ordered K0.5Na0.5SbO3 (space group R3, rhombohedral); MACE-MPA-0 (machine-learned potential); volume per atom 15.0 Å3/atom
WSeTe (space group P-3m1), sheet, 3 layers; rev-vdW-DF2; theoretical direct band gap 1.329 eV
indium gallium phosphide InGa2P3 (space group Cmc2_1, orthorhombic), (110) facet, 3.9 Å thick film; PBEsol+D3; E_vac − E_CBM 3.48 eV
nickel gallium sulfide, 2D slab; LDA+U; E_vac − E_CBM 4.08 eV
molybdenum rhenium selenide MoRe2Se4 (space group P1, triclinic), W-on-Re substitution (WRe) (site 2 of 4), 1 out of 8; PBEsol; ΔE_sub 0.12 eV
Ta2VMoO6 (space group R3); r2SCAN; net magnetic moment μ 0.30 μB/atom
intermetallic CaHfCu7Hg3 (space group Pm, monoclinic); PET-OMat-S (machine-learned potential); G_Hill 29.10 GPa; Young's modulus E in the Hill approximation 78.33 GPa
ordered GaP0.4As0.4Sb0.2 (100) (space group I-4m2, tetragonal), 4.0 Å thick film; PBE; E_vac − E_CBM 3.83 eV
alumina (11-20) (space group R-3, rhombohedral), 9.6 Å thick film; PBE (remark: doubtful: it includes the strain energy of another functional's geometry); surface formation energy 1.69 J/m² [expt.: Al2O3 (phase not stated): mean surface energy 0.905 J/m² (face)]
BaO6SnSrZr (space group I-4, tetragonal); MACE-MPA-0 (machine-learned potential) (remark: doubtful: the cell and its end members may not have kept one structure); energy relative to the composition-weighted average of Sr2ZrSnO6 and Ba2ZrSnO6 in their I4/m forms 9.379 meV per atom
tin antimonide, (100)-oriented slab, approx. thickness 15 Å, Si instead of the outermost Sn; PBE (remark: doubtful); electronic density of states near the Fermi level (within about 0.2 eV) 0.384 states/eV per atom
MnP-type palladium monogermanide (space group Pnma, orthorhombic); PBEsol; volume per atom 16.3 Å3/atom [expt.: volume 15.75 Å³/atom (diffraction)]
silicon, (001)-oriented slab, approx. thickness 10 Å, Pb instead of the outermost Si; LDA (remark: doubtful); electronic density of states near the Fermi level (within about 0.2 eV) 0.332 states/eV per atom
antifluorite lithium sulfide (space group Fm-3m, cubic), Na-on-Li substitution (NaLi), 1 out of 32; LDA+U; theoretical largest energy gap near the Fermi level 3.190 eV; theoretical HOMO-LUMO energy gap ΔE_HL 3.190 eV
NiAl3 (space group R-3m); PBE; volume per atom 14.6 Å3/atom
ordered AlP0.5As0.5 (11-20) (space group R3m, rhombohedral), 4.0 Å thick film; PET-OMat-S (machine-learned potential); surface formation energy 0.62 J/m²